## manganese platinum selenide MnPtSe4 (P-1, No. 2)
rVV10 results
G_VRH: 22.88 GPa
modulus of elasticity (Hill average): 58.78 GPa
Γ-point frequency of the computational cell's topmost phonon branch: 244.6 cm⁻¹
largest atomic spin magnetic moment: 2.945 μ_B
Poisson's ratio (Hill): 0.284

## Ca2AuP (R3m)
PET-OMAD-S (machine-learned potential) results
G_VRH: 18.55 GPa
modulus of elasticity (Hill average): 48.38 GPa
single-crystal elastic constant C11: 65.67 GPa
single-crystal elastic constant C12: 33.58 GPa
single-crystal elastic constant C13: 26.88 GPa
single-crystal elastic constant C33: 65.13 GPa

## ordered Mg0.5Hg1.5IrCu3 (R3m, No. 160)
PET-MAD-S 1.6 (machine-learned potential) results
G_VRH: 46.10 GPa
modulus of elasticity (Hill average): 123.8 GPa
Γ-point frequency of the computational cell's topmost phonon branch: 312.0 cm⁻¹
E_mix (ref. Mg2IrCu3 and Hg2IrCu3, both R-3m): -22.30 meV per atom
Poisson's ratio (Hill): 0.343
polycrystalline longitudinal elastic wave velocity vl: 3.861 km s⁻¹

## Sc4O2SbTe (P-6m2, No. 187)
SevenNet-0 (machine-learned potential) results
G_VRH: 32.12 GPa
modulus of elasticity (Hill average): 86.52 GPa
single-crystal elastic constant C11: 107.5 GPa
single-crystal elastic constant C12: 66.93 GPa
single-crystal elastic constant C13: 87.36 GPa
single-crystal elastic constant C33: 208.8 GPa

## strontium gallium oxide Sr3Ga2O6 (I4/mmm, No. 139)
SevenNet-0 (machine-learned potential) results
G_VRH: 51.50 GPa
modulus of elasticity (Hill average): 134.1 GPa
single-crystal elastic constant C11: 162.4 GPa
single-crystal elastic constant C12: 121.6 GPa
single-crystal elastic constant C13: 60.94 GPa
single-crystal elastic constant C33: 204.0 GPa

## ordered CsSrSb0.5As0.5 (P4mm, No. 99)
PET-OMAD-S (machine-learned potential) results
G_VRH: 6.65 GPa
modulus of elasticity (Hill average): 17.62 GPa
single-crystal elastic constant C11: 31.93 GPa
single-crystal elastic constant C12: 4.67 GPa
single-crystal elastic constant C13: 12.36 GPa
single-crystal elastic constant C33: 28.23 GPa

## Rb2SO2F4 (I4/mmm, No. 139)
PBEsol results
G_VRH: 8.83 GPa
modulus of elasticity (Hill average): 23.12 GPa
Poisson's ratio (Hill): 0.310
polycrystalline longitudinal elastic wave velocity vl: 3.046 km s⁻¹
transverse sound velocity vt of the polycrystalline aggregate: 1.599 km s⁻¹

## antifluorite Mg2Ge
LDA results
G_VRH: 45.72 GPa
modulus of elasticity (Hill average): 108.0 GPa
single-crystal elastic constant C11: 118.7 GPa
single-crystal elastic constant C12: 25.29 GPa
single-crystal elastic constant C44: 45.07 GPa
Poisson's ratio (Hill): 0.181
measured: shear modulus 46.9 GPa (single crystal, isotropic average of measured single-crystal elastic constants), C11 117.9 GPa, C12 23 GPa (single crystal, 298 K, adiabatic), C44 46.5 GPa (sound velocities)

## MgSiO3 (R32, No. 155)
PET-OMAD-S (machine-learned potential) results
G_VRH: 123.6 GPa
modulus of elasticity (Hill average): 309.8 GPa
single-crystal elastic constant C11: 362.9 GPa
single-crystal elastic constant C12: 149.4 GPa
single-crystal elastic constant C13: 104.1 GPa
single-crystal elastic constant C33: 440.2 GPa
measured: MgSiO3 (Pnma): shear modulus 177 GPa (Brillouin scattering); MgSiO3 (phase not stated): Young's modulus 90 GPa (ceramic)

## SnRaLiNaSe4 (I-4, No. 82)
PET-MAD-S 1.6 (machine-learned potential) results
G_VRH: 13.83 GPa
modulus of elasticity (Hill average): 35.88 GPa
Γ-point frequency of the computational cell's topmost phonon branch: 305.6 cm⁻¹
E_mix (ref. Li2RaSnSe4 and Na2RaSnSe4, both I-42m): -8.523 meV per atom
Poisson's ratio (Hill): 0.297
polycrystalline longitudinal elastic wave velocity vl: 3.162 km s⁻¹

## IrCu3 intermetallic (P63/mmc, No. 194)
MACE-MPA-0 (machine-learned potential) results
G_VRH: 49.71 GPa
modulus of elasticity (Hill average): 135.7 GPa
single-crystal elastic constant C11: 245.1 GPa
single-crystal elastic constant C12: 154.9 GPa
single-crystal elastic constant C13: 105.3 GPa
single-crystal elastic constant C33: 286.4 GPa

## ScAu4Zn3 (P4/mmm)
PET-OMAD-S (machine-learned potential) results
G_VRH: 24.61 GPa
modulus of elasticity (Hill average): 69.15 GPa
single-crystal elastic constant C11: 172.7 GPa
single-crystal elastic constant C12: 74.45 GPa
single-crystal elastic constant C13: 116.7 GPa
single-crystal elastic constant C33: 129.9 GPa

## Ti2CuAl3 (Cmmm)
EAM (force field) results
remark: doubtful: it relaxed to a cell whose proportions differ from the given one's by over 8%
G_VRH: 33.05 GPa
modulus of elasticity (Hill average): 86.67 GPa
Poisson's ratio (Hill): 0.311
polycrystalline longitudinal elastic wave velocity vl: 5.433 km s⁻¹
transverse sound velocity vt of the polycrystalline aggregate: 2.844 km s⁻¹
Debye characteristic temperature from elastic data: 373.8 K

## Ca2NaAsO (P4/mmm, No. 123)
PET-OMAD-S+D3(BJ) (machine-learned potential) results
G_VRH: 53.18 GPa
modulus of elasticity (Hill average): 125.9 GPa
single-crystal elastic constant C11: 150.3 GPa
single-crystal elastic constant C12: 36.37 GPa
single-crystal elastic constant C13: 20.79 GPa
single-crystal elastic constant C33: 142.9 GPa

## LaAgCuIn3 intermetallic (P-6m2, No. 187)
PET-MAD-S 1.6 (machine-learned potential) results
G_VRH: 32.71 GPa
modulus of elasticity (Hill average): 86.85 GPa
single-crystal elastic constant C11: 123.9 GPa
single-crystal elastic constant C12: 64.04 GPa
single-crystal elastic constant C13: 60.29 GPa
single-crystal elastic constant C33: 139.7 GPa

## Fe2Pt2Al intermetallic (C2/m, No. 12)
EAM (force field) results
G_VRH: 49.77 GPa
modulus of elasticity (Hill average): 137.0 GPa
Poisson's ratio (Hill): 0.376
polycrystalline longitudinal elastic wave velocity vl: 4.362 km s⁻¹
transverse sound velocity vt of the polycrystalline aggregate: 1.943 km s⁻¹
Debye characteristic temperature from elastic data: 275.3 K

## PdAuAg intermetallic (I4mm, No. 107)
SevenNet-l3i5 (machine-learned potential) results
G_VRH: 32.65 GPa
modulus of elasticity (Hill average): 90.30 GPa
single-crystal elastic constant C11: 180.6 GPa
single-crystal elastic constant C12: 87.37 GPa
single-crystal elastic constant C13: 119.3 GPa
single-crystal elastic constant C33: 144.5 GPa

## B2 CsI, under an applied pressure of 1 GPa
PET-OMAD-S (machine-learned potential) results
G_VRH: 9.81 GPa
modulus of elasticity (Hill average): 24.58 GPa
single-crystal elastic constant C11: 28.95 GPa
single-crystal elastic constant C12: 10.39 GPa
single-crystal elastic constant C44: 10.18 GPa
Poisson's ratio (Hill): 0.253
measured: CsI (CsCl type, Pm-3m) at ambient pressure: C11 24.5 GPa (single crystal, 298 K), C12 6.61 GPa (single crystal, 298 K), Poisson's ratio 0.255 (286 K, Hill average from single-crystal constants, ultrasonic pulse); CsI (Pm-3m) at ambient pressure: C44 6.28 GPa (single crystal, 300 K); CsI (cubic, Pm-3m) at ambient pressure: shear modulus 7.1 GPa (polycrystal, 293 K), Young's modulus 18 GPa (293 K, polycrystal average from single-crystal data)

## ZrIrBi intermetallic (F-43m, No. 216)
PET-OMAD-S (machine-learned potential) results
G_VRH: 42.22 GPa
modulus of elasticity (Hill average): 114.4 GPa
single-crystal elastic constant C11: 188.1 GPa
single-crystal elastic constant C12: 103.2 GPa
single-crystal elastic constant C44: 42.08 GPa
Poisson's ratio (Hill): 0.355

## Sn7S2SeTe4 (R3m, No. 160)
PET-MAD-S 1.6 (machine-learned potential) results
G_VRH: 12.54 GPa
modulus of elasticity (Hill average): 32.77 GPa
single-crystal elastic constant C11: 65.33 GPa
single-crystal elastic constant C12: 21.57 GPa
single-crystal elastic constant C13: 22.61 GPa
single-crystal elastic constant C33: 24.38 GPa

## ordered CaSi0.5Ge1.5O5 (P-1, No. 2)
rigid-ion Morse (force field) results
G_VRH: 35.48 GPa
modulus of elasticity (Hill average): 94.44 GPa
Γ-point frequency of the computational cell's topmost phonon branch: 946.9 cm⁻¹
E_mix (ref. CaGe2O5 and CaSi2O5, both C2/c): 45.93 meV per atom
Poisson's ratio (Hill): 0.331
polycrystalline longitudinal elastic wave velocity vl: 5.653 km s⁻¹

## NbVW2 (Cmmm)
MACE-MPA-0 (machine-learned potential) results
G_VRH: 93.67 GPa
modulus of elasticity (Hill average): 252.8 GPa
Poisson's ratio (Hill): 0.350
polycrystalline longitudinal elastic wave velocity vl: 5.527 km s⁻¹
transverse sound velocity vt of the polycrystalline aggregate: 2.658 km s⁻¹
Debye characteristic temperature from elastic data: 352.9 K

## NiAuPb2 intermetallic (P-3m1, No. 164)
PET-OMat-S (machine-learned potential) results
G_VRH: 20.81 GPa
modulus of elasticity (Hill average): 56.56 GPa
single-crystal elastic constant C11: 85.77 GPa
single-crystal elastic constant C12: 50.46 GPa
single-crystal elastic constant C13: 53.76 GPa
single-crystal elastic constant C33: 125.5 GPa

## ordered Co2Hf0.5Ti0.5Si2 (Cmmm, No. 65)
MACE-MPA-0 (machine-learned potential) results
G_VRH: 92.03 GPa
modulus of elasticity (Hill average): 236.4 GPa
Poisson's ratio (Hill): 0.284
polycrystalline longitudinal elastic wave velocity vl: 6.517 km s⁻¹
transverse sound velocity vt of the polycrystalline aggregate: 3.579 km s⁻¹
Debye characteristic temperature from elastic data: 501.6 K